In experiments on Li3SbO4 (P2/c), the volume is 9.49 Å³/atom (293 K, diffraction). lithium orthoantimonate (Li3SbO4) in No. 218 was studied in DFT (PBEsol), where its volume equals 11.0 Å³/atom.
Ca2N2F in C2/c (-2% biaxial strain in the (001) plane) was studied in PET-OMat-S (machine-learned potential), where its energy relative to the unstrained cell equals 4.219 meV/atom and its mean in-plane stress, positive in tension equals -2.299 GPa.
antimony sulfobromide (SbSBr) in No. 156 was studied in rev-vdW-DF2, where its formation energy equals -0.58 eV/atom.
Within r2SCAN meta-GGA, MoFe3 in I4/mmm (remark: doubtful: it relaxed to a cell whose proportions differ from the given one's by over 8%; without LO-TO splitting) is found to have a highest zone-center phonon frequency of 312 cm-1.
Within r2SCAN meta-GGA, GeTiO4 in No. 65 is found to have a volume of 9.9 Å³/atom.
Within r2SCAN meta-GGA, TaCoRh in No. 12 (-1.5% biaxial strain in the (001) plane, other dimensions held) (remark: without LO-TO splitting) is found to have a highest zone-center phonon frequency of 267 cm-1.
Within r2SCAN meta-GGA, HfTa2N in No. 129 is found to have a volume of 15.1 Å³/atom.
TiSi2C3 in Imm2 was studied in r2SCAN meta-GGA (remark: doubtful), where its hole mass (harmonic mean over directions) equals 1.374 m_e.
Within mBEEF, V4ZnC2Sb in No. 187 is found to have a theoretical band gap of 0.00 eV.
Within EAM (force field), Fe2Pt3 in No. 139 (remark: without LO-TO splitting) is found to have a highest zone-center phonon frequency of 231 cm-1.
Within PET-OMat-S (machine-learned potential), In2GaBi3 in No. 119 is found to have a bulk modulus of 32 GPa.
Si7C in No. 38 was studied in GFN1-xTB (tight binding), where its lowest optical phonon at the zone centre (negative if imaginary) equals 71.44 cm⁻¹.